- HgLi2SiS3Se (space group #8): RS-DDH calculated band gap 2.86 eV
- Cd3S2Te (space group #36): HSE06 calculated band gap 1.92 eV
- ZrCaK2S4 (space group #10): evGW0@r2SCAN calculated band gap 2.97 eV
- InMnAgTe3 (space group #1): HSE06 calculated band gap 1.27 eV
- Ir2NbTiCa (space group #119): LDA (VWN) calculated band gap 0.00 eV
- K2RbI3 (space group #164): HSE06 calculated band gap 4.83 eV
- BaSr2CaTa2O9 (space group P-3m1): HSE06 calculated band gap 4.78 eV
- MgPt2In (space group I4/mmm): HISS+SOC calculated band gap 0.00 eV
- FePdOTe (space group #129), -0.5% [110] uniaxial strain: PBEsol+DMFT calculated band gap 0.00 eV
- Cs4Si2As3P (space group Cm): r²SCAN calculated band gap 1.47 eV
- Mg2NaRbP2 (space group #99): PBEsol+D3(BJ) calculated band gap 1.36 eV
- V3W2Al (space group P4/mmm): PBEsol calculated band gap 0.00 eV
- alpha-Mg, -2.4% [11-20] uniaxial strain: HSE06 calculated band gap 0.00 eV; vs experimental value: unstrained Mg (hex, P63/mmc): band gap = 0 eV (a metal, no gap)
- CoC2N2S2 (space group #12): HSE06 calculated band gap 2.77 eV; vs experimental value: band gap = 3.2 eV (powder, diffuse reflectance)
- Zr2B (space group #160): HISS calculated band gap 0.00 eV
- Na2H2ClF3 (space group #6): HSE06 calculated band gap 6.22 eV
- V2Ca2O7 (space group #2): BEEF-vdW calculated band gap 2.86 eV; vs experimental value: band gap = 2.67 eV (powder, UV-visible absorption edge)
- SbSO (space group #139), -2% [110] uniaxial strain: HSE06 (remark: doubtful) calculated band gap 0.43 eV
- ZnCd2Mg3Se6 (space group #115): SCAN+rVV10 calculated band gap 2.02 eV
- AgBSe2 (space group #122): DD-r2SCANH calculated band gap 2.84 eV
- LiHf2N3 (space group P-3m1): LDA calculated band gap 1.82 eV
- Ti3Se (space group Cmcm): HSE06 calculated band gap 0.00 eV
- TiSnPtS6 (space group P3m1), +5.4% shear strain between [1-100] and [11-20]: SG4 calculated band gap 0.18 eV
- Li2NaSeCl (space group #107): RS-DDH calculated band gap 4.60 eV